Calculated properties

As measured, ReP3 (phase not stated) has a density of 7.3 g/cm³ (pycnometer). At the DFT (r2SCAN) level, ReP₃ in Pnma shows a D_calc of 7.47 g cm⁻³, an energy relative to competing phases of 13 meV atom⁻¹ and a cohesive energy per atom of 4.84 eV per atom.

In the lab, Mn4Al11 (P-1) shows a volume of 14.45 Å³/atom (diffraction). At the DFT (r2SCAN) level, Mn4Al11 in P-1 shows a volume per atom of 14.2 Å³/atom.

According to r2SCAN+rVV10, the (100) surface of HgCu₂SiTe₂Se₂ in Fmm2 has a surface energy per unit area of 0.58 J/m^2.

At the the study of doping limits (r2SCAN+rVV10, against HSE06's band edges) level, ordered In₀.₁₂₅Ga₀.₈₇₅Sb in F4̄3m shows an n-type Fermi-level pinning position below the conduction band edge of -0.33 eV, a Fermi-level limit for hole doping, measured upward from the top of the valence band of -0.71 eV and a lower of the n-type and p-type doping limits of -0.71 eV.

According to DFT (r2SCAN), Nb₄SrO₆ in P4/mmm has a ΔE_f of -2.64 eV per atom.

According to DFT (r2SCAN), MoNb₄Sb₄ in I4/m has a shear modulus μ of 58 GPa and an E of 145 GPa.

At the DFT (r2SCAN) level, Zr₃MgN₄ in I4/mmm shows a compression modulus of 240 GPa.

At the DFT (r2SCAN) level, Mn₅Ge in Amm2 shows a ΔE_f of -0.05 eV per atom.

According to r2SCAN+rVV10, Ca9Sn3O2 in P4/mmm has a volume per atom of 24.6 Å³/atom.

According to B3LYP, Zn₂₄PbCa₇O₃₂ in P1 (spin-paired calculation) has a volume per atom of 13.6 Å³/atom.

At the r2SCAN+U+rVV10 level, Mo₂FeTlO₈ in Pnma shows a volume per atom of 14.8 Å³/atom.

According to DFT (r2SCAN), the (001) surface of Al₂₄Ti₇Sc in P4/mmm has a surface energy per unit area of 1.80 J/m^2.

According to r2SCAN+rVV10, InSi3Bi in P21/m has a magnetization M of 0.00 μB/atom.

At the band alignment (HSE06, as a correction to r2SCAN+rVV10) level, the (001) surface of In₃AgSb₂Te₂ in P4̄m2 shows a CBM energy above the H⁺/H₂ level at pH 7 (HSE06) of -0.43 eV, a band-edge overpotential for oxygen evolution χ(O₂) at pH 7 (HSE06) of -0.19 eV and a min(HER margin, OER margin) at pH = 7 (HSE06, most stable surface) of -0.43 eV.

According to DFT (r2SCAN), Ga₄V₂Sc in I4/mmm has a ΔE_f of -0.51 eV per atom.

According to DFT (r2SCAN), the (111) surface of Al₂Fe₃B₂ in Cmmm (spin-paired calculation) has a surface energy per unit area of 2.00 J/m^2.

According to DFT (r2SCAN), Al₆MoTi in P4/mmm has a Wulff shape elongation of 1.1, a particle flatness (Wulff model) of 1, an average surface energy γ_avg of the Wulff particle of 1.684 J/m^2, a formation energy of a 5-nanometer particle of -0.192 eV per atom and a sphericity of the Wulff shape of 0.93.

According to r2SCAN+rVV10, CaTaO2N in Pmc21 has a compression modulus of 178 GPa.

According to DFT (r2SCAN), the (031) surface of V₆Si₅ in Ibam has an E_vac − E_F of 4.17 eV.

At the DFT (r2SCAN) level, Sc2ZnN in Cmcm shows a γ (most stable face and termination) of 1.29 J/m^2 and a work function ϕ of the energetically favoured termination of the easiest-to-form crystal face of 3.13 eV.

Experimentally, SrSi (Cmcm) has a density of 3.47 g/cm³ (CrB type (CaSi isotype), single crystal, X-ray density). According to DFT (r2SCAN), CrB-type strontium monosilicide in Cmcm has a D_calc of 3.47 g cm⁻³, an energy relative to competing phases of -50 meV atom⁻¹, a cohesive energy per atom of 3.78 eV per atom and an electronic DOS g(E_F) of 0.28 per eV per atom.

According to r2SCAN+rVV10, lithium fluorosulfonate in C2/m has a magnetization M of 0.00 μB/atom.

According to r2SCAN+rVV10, averaged at 300 K, hexagonal InGaO3 in P63/mmc has an average effective mass of holes of 2.61 m_0.

At the r2SCAN+U level, Cu₅Li₂Si₄O₁₄ in P1̄ shows a ΔE_f of -2.10 eV per atom.